BaCdOSe (P63mc) by r²SCAN+rVV10 -> computed energy band gap 2.10 eV
Tl2Hf3Se4Br6 (P-3) by r²SCAN+rVV10 -> computed energy band gap 0.83 eV
NaRhTe2 (R-3m) by r²SCAN -> computed energy band gap 0.50 eV
Li4SmMg4Cd (P4/m) by r²SCAN (remark: 4f levels left out) -> computed energy band gap 0.00 eV
Ba2PbTeO6 (No. 12) by HSE06 -> computed energy band gap 3.09 eV
Tl2VOF5 (No. 44) by r²SCAN+rVV10 -> computed energy band gap 2.08 eV
Mg2SiS4 (No. 121) by r²SCAN+rVV10 -> computed energy band gap 4.05 eV
V2MoO8 (No. 8) by HSE06 -> computed energy band gap 2.35 eV
Na6O(SO3)(SO4) (No. 160), start: r²SCAN by GW (G₀W₀@r²SCAN) -> computed energy band gap 6.52 eV
Cs2K3Zn5As5 (No. 187) by HSE06 -> computed energy band gap 1.17 eV
Li2SiO3 (No. 12) by HSE06 -> computed energy band gap 8.98 eV
BaZnSn2 (No. 129) by r²SCAN -> computed energy band gap 0.00 eV
Cs3Cu3Sb2 (No. 164) by HSEsol -> computed energy band gap 2.07 eV
AuTeS (No. 2) by r²SCAN+D4 -> computed energy band gap 0.00 eV
ZnWO4 (No. 227) by HSE06 -> computed energy band gap 6.26 eV
Li3TaO4 (No. 186) by DD-r²SCANH with spin-orbit coupling -> computed energy band gap 8.93 eV [measured: Li3TaO4 (alloy, Fm-3m): band gap = 4.65 eV]